BaSrTi2O6 (P4/mmm), +3% biaxial strain parallel to (001) / HSE06 / computed smallest direct gap: 3.225 eV; vs experiment: BaSrTi2O6 (alloy, Pm-3m): smallest direct gap 3.96 eV (film, optical transmittance)